DFT results

Within PBEsol, the (001) surface of diamond-cubic Ge (hydrogen-terminated film, 7.1 Å thick) is found to have an EA of 3.46 eV.
Within LDA, the (010) surface of LaYSc2O6 (Cm, No. 8) (slab thickness = 3.4 Å) is found to have an EA of 2.59 eV.
Within PBEsol, the (010) surface of Sb4AsPS4 (Cm, No. 8) (slab thickness = 3.9 Å) is found to have an EA of 4.06 eV.
The (110) surface of zinc blende GaP (F-43m, No. 216) (slab thickness = 9.6 Å) was studied in PBEsol, where its EA equals 4.46 eV. Measurements on it find an electron affinity of 3.74 eV ((110) face, photoemission ionisation energy less the band gap).